Computed values

SnGa2Te in I-42d was studied in HSE06, where its atomic volume equals 30 Å³/atom.
CdSiS3 in R-3 was studied in PET-OMat-S+D3(BJ) (machine-learned potential), where its C44 equals 5.51 GPa and its Poisson's ratio ν_H in the Hill approximation equals 0.389.
T′-phase lanthanum copper oxide (-2% biaxial strain in the (001) plane) was studied in LDA, where its density of states within about 0.2 eV of the Fermi energy equals 0.130 states/eV per atom.
Li2CdSiSeS2Te in P1 was studied in PET-MAD-S 1.6 (machine-learned potential), where its E_f equals -1.0 eV/atom.
Within HSE06+D3(BJ), Ga2TeS in R3m (at 4 GPa) is found to have a calculated band gap of 1.2 eV.
Within PBEsol+DMFT, ScTiGe in P4/nmm is found to have a largest paramagnetic-state d-shell local moment at long times of 0.293 μ_B, a largest instantaneous d-shell moment m_inst of 1.662 μ_B and a quasiparticle mass renormalisation of 1.216.
Within MACE-MPA-0 (machine-learned potential), Ga3CuIn2O6 in C2/m (remark: without LO-TO splitting) is found to have a highest-frequency Γ mode without LO–TO splitting of 592 cm-1.
MnGaGe in P4/nmm (-1.2% biaxial strain in the (100) plane) was studied in MS-PBEl, where its net magnetic moment μ equals 0.8 Bohr magnetons per atom. Measurements on unstrained MnGaGe (P4/nmm) find a net moment of 0.553 μB/atom (at 4.2 K, from the saturation magnetisation).
CdAt2 in R-3m (at 1 GPa) was studied in HSE06+D3, where its min. optical phonon freq. at Γ (imag. as negative) equals 39.39 cm-1.
Within vdW-DF-C09, FeAuF6 in R-3 (remark: doubtful) is found to have a direction-averaged hole mass m_h (harmonic mean) of 0.936 m_0.
Within PET-OMAD-S (machine-learned potential), ordered Hf0.5Zr0.5PdCuAl in P-4m2 (remark: without LO-TO splitting) is found to have a highest-frequency Γ mode without LO–TO splitting of 274 cm-1.
Within GFN1-xTB (tight binding), ordered Sn0.25Si0.75 in P-6m2 is found to have an atomic volume of 24 Å³/atom.